Simulation summary

vanadium oxide (V$_6$O$_{13}$) (#12) | PBE+U | volume: 11.8 Å³/atom; vs expt.: volume 11.49 Å³/atom (diffraction)
yttrium iron boride (Y$_2$Fe$_{14}$B) (#136) | PBE0 | volume: 14.1 Å³/atom; vs expt.: volume 13.54 Å³/atom (diffraction)
alpha-TiPd | vdW-DF3-opt2 | volume: 15.3 Å³/atom; vs expt.: TiPd (Pm-3m): volume 16.08 Å³/atom (diffraction)
Rb$_3$Nb$_2$AsSe$_{11}$ (#9) | rev-vdW-DF2 | volume: 29.0 Å³/atom; vs expt.: volume 29.12 Å³/atom (diffraction)